DFT results

At the r2SCAN meta-GGA level, Ir2Sc6B (P21/c) shows a volume of 18.9 Å3/atom.

According to r2SCAN meta-GGA, SrTiO5Te (P-1) has a volume of 14.5 Å3/atom.

According to r2SCAN+U+rVV10, BiTi2O5 (C2/m) has a volume of 13.0 Å3/atom.

At the r2SCAN+rVV10 level, InPd3As3 (P1) shows a volume of 18.1 Å3/atom.

At the r2SCAN+rVV10 level, arsenious sulfide (R3c) (spin-restricted) shows a volume of 25.8 Å3/atom. Measurements on As2S3 (P21/c) find a volume of 23.38 Å³/atom (diffraction).

According to r2SCAN+rVV10, cupric selenide (P4/nmm) has a volume of 18.9 Å3/atom. In the lab, CuSe (P63/mmc) shows a volume of 19.31 Å³/atom (diffraction).

According to r2SCAN meta-GGA, Sr2YIn3Ge2O12 (I41/acd) (no spin) has a volume of 13.6 Å3/atom.

According to r2SCAN meta-GGA, Sn3AlMn8Nb3Ta (Pm-3m) has a volume of 16.1 Å3/atom.

According to r2SCAN+U, MoFeCa2O6 (P-1) has a volume of 11.6 Å3/atom. When MoFeCa2O6 (P21/c) is measured, the volume is 11.52 Å³/atom (diffraction).

At the r2SCAN meta-GGA level, MoZr2GaN5 (P-1) shows a volume of 12.1 Å3/atom.

At the r2SCAN+rVV10 level, Cu2Bi2Se5 (C2/m) shows a volume of 25.1 Å3/atom.

According to r2SCAN meta-GGA, NbPdAgO4 (P21/m) has a volume of 13.3 Å3/atom.

At the r2SCAN meta-GGA level, Ti5Ca2O12 (P-1) shows a volume of 11.0 Å3/atom.

According to r2SCAN meta-GGA, SrAuSF (Cmme) has a volume of 19.7 Å3/atom.

According to r2SCAN meta-GGA, half-Heusler IrZrSb has a volume of 21.1 Å3/atom.

According to r2SCAN+rVV10, HfInYTe5 (P21/m) has a volume of 34.9 Å3/atom.